Calculations on SnSiGe2 (space group P-4m2) with r2SCAN yield a bulk modulus B of 67 GPa.
Calculations on AlGa2YN4 (space group Pm) with PBEsol (remark: doubtful) yield a hole effective mass m_h* harmonically averaged over directions of 2.774 m₀.
In experiments on the (001) surface of TiC (Fm-3m), the work function is 3.8 eV ((001) face, experiment quoted from Oshima et al.). With PBE, we obtain for the (0 0 1) surface of rock-salt TiC (space group Fm-3m) (6.4 Å thick layer) a WF of 4.44 eV.
Experimentally, SiO2 (amorphous) has a mean surface energy of 0.259 J/m² (296 K, heat of solution). Calculations on the (1 0 0) surface of α-cristobalite SiO2 (7.6 Å thick layer) with non-SCC DFTB (tight binding) yield a γ_surf of 0.56 J m-2.
Calculations on ZnMg2CdO4 (space group Amm2) with PBEsol yield a ΔH_f of -1.93 eV/atom.
With PET-MAD-S 1.6+D3(BJ) (machine-learned potential), we obtain for the (11-20) surface of BaCaF4 (space group R-3m) (6.2 Å film) a γ_surf of 0.61 J m-2.
Calculations on the (1 1 0) surface of fergusonite NbYO4 (9.6 Å thick layer) with HSE06@PBE yield a valence band maximum below the vacuum level of 6.60 eV.
With SevenNet-l3i5 (machine-learned potential), we obtain for the (10-10) surface of L11 CuNi (space group R-3m) (4.3 Å thick layer) a γ_surf of 1.81 J m-2.
With r2SCAN, we obtain for YCdO2Br (space group P21/m) (remark: doubtful: it includes the strain energy of another functional's geometry) a ΔH_f of -2.43 eV/atom.
Calculations on S substituting for Cl in LiCl (space group Immm) (under +1.5% of biaxial strain in the (110) plane, 1 in 27) with PBEsol yield a net μ_spin per cell of 1 μB and a largest atomic spin magnetic moment of 0.398 μB.
With PBEsol, we obtain for In2Sc2YN5 (space group C2/m) a lowest optical phonon frequency at Γ (imaginary shown as negative) of 113.7 cm-1.
With RPBE, we obtain for magnesium replacing silicon (next to 1 Ge and 3 Si) in GeSi3 (space group P3m1) (on 1 of 27 sublattice sites) (remark: doubtful) an energy of substitution of 1.64 eV.
With r2SCAN, we obtain for a neutral vacant antimony site (next to 3 Ga and 1 In) in GaIn2Sb3 (space group P3m1) (24-atom supercell) (remark: doubtful) a density of states within about 0.4 eV of the Fermi energy of 0.152 states/eV per atom.
Calculations on silicon replacing arsenic (site 2 of 6) in AlGaAs2 (space group Cm) (x_Si = 16.7%) with WC yield a computed largest eigenvalue gap in the neighborhood of the Fermi level of 0.715 eV and a computed E_LUMO − E_HOMO of 0.000 eV.
Calculations on Al6Ca2Sr2O13 (space group Fmm2) with PBE0@PBE yield a computed energy band gap of 5.94 eV.
Calculations on the (100) surface of LaSi2TaO8 (space group I-4m2) (3.4 Å film) with PBE yield a CBM depth below vacuum of 4.89 eV.
With PBEsol, we obtain for Cu2Co (space group I4/mmm) a net magnetic moment μ of 0.53 Bohr magnetons per atom.
With rSCAN, we obtain for a sheet of SnPtSe4 (space group C2/m) (1 layer) a computed energy band gap of 1.01 eV.
With LDA, we obtain for a 2D sheet of Sb2Se2Te (space group R3m) (1 monolayer) a computed energy band gap of 0.68 eV.
Calculations on the (11-20) surface of SnPb2Se3 (space group P-3m1) (8.5 Å thick layer) with r2SCAN+rVV10 yield a valence band maximum below the vacuum level of 4.51 eV.
With r2SCAN, we obtain for a neutral vacant zirconium site (next to 1 C and 5 N) in Zr3CN2 (space group I4/mmm) (30 atoms per supercell, pure elements as reference) a ΔE_f of 3.78 eV.
Calculations on Zn2SiGeAs4 (space group I-4) with PET-OMAD-S+D3(BJ) (machine-learned potential) yield a volume of 21.2 A^3/atom.
Calculations on the (100) surface of CoPdNiSi6 (space group Imm2) (3.8 Å film) with r2SCAN yield a γ_surf of 1.37 J m-2.
With r2SCAN, we obtain for antimony replacing tellurium in SnGeSTe (space group R3m) (on 1 of 7 sublattice sites) a length of lattice vector a of 4.081 Å, a c-axis length of 22.41 Å, an average distance from the dopant site to its 3 nearest neighbors of 2.746 Å and a relative variation of the volume per atom of 0.168 %.